Simulation summary

| compound | space group | system | expt. | method | remark | result |
|---|---|---|---|---|---|---|
| Sc8Fe3RuPd4 intermetallic | I4/mmm | at p = 12 GPa | - | DFT (r2SCAN) | - | density of states N(E) averaged over approximately EF ± 0.4 eV 0.281 states/eV per atom |
| Ba2TeSe2 | I4/mmm | - | - | DFT-LDA | - | cell volume per atom 32.4 Å³/atom |
| Ti3Au intermetallic | Pm-3n | using the Zr3Au cell parameters | - | hybrid DFT (HSE06) | - | density of states N(E) averaged over approximately EF ± 0.2 eV 0.790 states/eV per atom |
| V3Nb7 intermetallic | C2/m | - | - | DFT (r2SCAN) | - | average distance from the V site to its 8 nearest neighbors 2.778 Å |
| D019 Ti3In | P63/mmc | -0.5% biaxial strain in the (0001) plane | - | SOGGA11 | - | density of states N(E) averaged over approximately EF ± 0.2 eV 1.060 states/eV per atom; E_strain 0.970 meV atom⁻¹; average in-plane normal stress (+ tensile, − compressive) -1.001 GPa |
| LaYMnRh2 intermetallic | Imm2 | - | - | DFT (r2SCAN) | - | calculated energy gap 0.00 eV |
| MnFePd2Ni4 | Pmm2 | - | - | optPBE-vdW | - | density of states N(E) averaged over approximately EF ± 0.2 eV 0.746 states/eV per atom; spin polarisation near the Fermi level -42.98 %; largest atomic spin magnetic moment 3.453 μ_B |
| C14H16Sb2S6 | P-1 | at p = 4 GPa | - | HSE06+D3(BJ) | - | calculated lowest direct band-gap energy E_dir 1.065 eV |
| ordered Pt5Al0.5Ga0.5As | I4/mmm | - | - | DFT (r2SCAN) | - | formation energy per atom -0.47 eV per atom |
| ordered PbTe0.5Se0.5 | P4mm | - | - | DFT (PBEsol) | - | formation energy per atom -0.29 eV per atom |
| ordered Hf0.5Ti0.5PdNiAl | Pmn21 | +2% isotropic strain within the (001) plane | - | DFT (r2SCAN) | - | cell volume per atom 14.7 Å³/atom |
| WV2S2Se4 | P3m1 | - | - | r2SCAN+D3(BJ) | - | formation energy per atom -0.86 eV per atom |
| monoclinic Ga2S3 | Cc | +3.6% biaxial strain in the (001) plane, other dimensions held | unstrained Ga2S3 (Cc): band gap = 3.2 eV | GLLB-SC | - | calculated lowest direct band-gap energy E_dir 3.317 eV |
| strontium copper oxide (SrCu2O3) | Cmmm | under uniaxial strain of +3% in the [001] direction, other dimensions fixed | - | DFT (r2SCAN) | - | average nearest-neighbor distance 2.027 Å; d_min(Cu–first shell) 1.901 Å; maximum distance from Cu to its first-shell neighbors 1.967 Å |
| KBiZr2O6 | R3 | - | - | DFT (r2SCAN) | - | optical transition energy (median) 7.047 eV |
| SnMoTe4 | - | sheet | - | DFT (PBEsol) | doubtful | work function φ 4.36 eV |
| C4H2N2O4 | P21/c | - | volume = 10.12 Å³/atom (293 K, diffraction) | r2SCAN+D3(BJ)-ATM | - | cell volume per atom 9.7 Å³/atom |
| Nb3Cr3C2N4 | P3m1 | - | - | DFT (r2SCAN) | - | formation energy per atom -0.68 eV per atom |
| VMoN2 | P-6m2 | - | - | DFT (PBEsol) | - | θD^el 872.8 K |
| AuIn2 | Fm-3m | -0.75% uniaxial strain along [111] | - | DFT-LDA | - | density of states N(E) averaged over approximately EF ± 0.2 eV 0.345 states/eV per atom; Fermi-surface average of vF 11.56 10⁵ m/s |
| LaZnGa intermetallic | Ima2 | - | - | hybrid DFT (HSE06) | - | density of states N(E) averaged over approximately EF ± 0.2 eV 0.307 states/eV per atom |
| Ti3Si4C7 | R3m | - | - | SOGGA | doubtful | conduction-band effective mass 0.76 m₀ |
| Pb2SnMg2Se5 | I4mm | - | - | hybrid DFT (HSE06) | - | calculated energy gap 1.00 eV |
| Ti2SbBi | R-3m | - | - | hybrid DFT (HSE06) | - | formation energy per atom -0.18 eV per atom |